DFT results

## spinel Sc2CdSe4
HSE06 results
computed energy band gap: 1.37 eV

## HfPd5 (P-62m)
r²SCAN results
computed energy band gap: 0.00 eV

## InKGeTe4 (I222)
HSE06 results
computed energy band gap: 0.94 eV

## ZrBeO3 (R-3c)
r²SCAN results
computed energy band gap: 4.61 eV

## Be2SiS4 (I-42m)
GW (G₀W₀@r2SCAN) results
computed energy band gap: 4.49 eV

## AlSr2SbO6 (P4/mmm)
HSE06 results
computed energy band gap: 2.75 eV

## NaGeTaO5 (C2/c)
HSE06 results
computed energy band gap: 5.16 eV

## GaLiSi2N4 (I-4)
r2SCAN+rVV10 results
computed energy band gap: 3.77 eV

## BaSiN2 (P41212)
r²SCAN results
computed energy band gap: 2.49 eV
measured: BaSiN2 (Cmce): band gap = 4.1 eV (powder, diffuse reflectance)

## RbMo3S3 (P63/m)
r²SCAN results
computed energy band gap: 0.00 eV

## zinc cyanamide (R-3m)
HSE06 results
computed energy band gap: 3.43 eV
measured: ZnCN2 (I-42d): band gap = 4.32 eV (indirect gap)

## LuB2C2 (P4/mbm)
r²SCAN results
computed energy band gap: 0.00 eV
measured: LuB2C2 (phase not stated): band gap = 0 eV (a metal, no gap)

## CsI3O2 (R-3m)
r2SCAN+rVV10 results
computed energy band gap: 0.19 eV

## lead sulfate (Cmcm)
HSE06 results
computed energy band gap: 5.74 eV

## ZrNI (R-3m)
HSE06 results
computed energy band gap: 1.45 eV

## ditantalum boride (I4/mcm)
r²SCAN results
computed energy band gap: 0.00 eV
measured: band gap = 0 eV (C16 (Al2Cu type), a metal, no gap)